First-principles data

PBE predicts that In substituting for Sn (8-fold site) in Ba5Sn3 (space group Fmmm) (1 in 12) has a density of states within about 0.4 eV of the Fermi level of 0.672 states/eV per atom.

r2SCAN gives a Sc-on-Y substitution in C15 YIr2 (sublattice concentration 1/8) a density of states within about 0.4 eV of the Fermi level of 0.730 states/eV per atom.

PBEsol gives the indium copper oxide InCu3O2 (space group R-3m) a density of states within about 0.4 eV of the Fermi level of 0.112 states/eV per atom, a shear modulus (Hill average) of 9.81 GPa, a Young's modulus (Hill average) of 27.85 GPa, an elastic constant C11 of 76.61 GPa, an elastic constant C12 of 40.65 GPa and an elastic constant C13 of 51.19 GPa.

optB88-vdW predicts that Cl substituting for Se (next to 2 Ti and 1 Zr) in ZrTiSe2Te2 (space group Pm) (1 in 8) has a density of states within about 0.4 eV of the Fermi level of 0.402 states/eV per atom.

GFN1-xTB (tight binding) predicts that NbMoS2Se2 (space group P3m1) (remark: doubtful: it relaxed to a cell whose proportions differ from the given one's by over 8%) has a density of states within about 0.4 eV of the Fermi level of 0.523 states/eV per atom.

PBE predicts that a neutral O interstitial in hexagonal ditantalum nitride (space group P-31m) (27-atom simulation cell) has a density of states within about 0.4 eV of the Fermi level of 0.419 states/eV per atom.

PBE predicts that SrRuO3 (space group I4/mcm) has a density of states within about 0.4 eV of the Fermi level of 0.523 states/eV per atom, a spin polarisation near the Fermi level of -22.56 % and a largest spin moment on one atom of 1.206 μB. In experiments on SrRuO3 (Pnma), the ordered moment is 1.4 μB (for Ru, at a low temperature, by neutron diffraction, on a powder).

LAK gives a neutral H interstitial in fcc aluminum (27-atom simulation cell) (remark: doubtful) a density of states within about 0.4 eV of the Fermi level of 0.382 states/eV per atom.

PBE gives Br substituting for Se in a sheet of VSe2 (4.17% Br) a density of states within about 0.4 eV of the Fermi level of 0.601 states/eV per atom, a spin polarisation near the Fermi level of 9.08 % and a net spin moment of the cell of 7.267 μB.

WC predicts that intermetallic WMo2 (space group P-3m1) (+1.2% in-plane biaxial strain, (0001)-oriented (pseudocubic {111})) has a density of states within about 0.4 eV of the Fermi level of 0.615 states/eV per atom.

PBEsol gives Ti2WMoSi4 (space group Pmm2) a density of states within about 0.4 eV of the Fermi level of 0.458 states/eV per atom.

r2SCAN predicts that the neutral Al vacancy (next to 8 Al and 4 Mg) in intermetallic MgAl2 (space group Cmcm) (36-atom simulation cell) has a density of states within about 0.4 eV of the Fermi level of 0.418 states/eV per atom.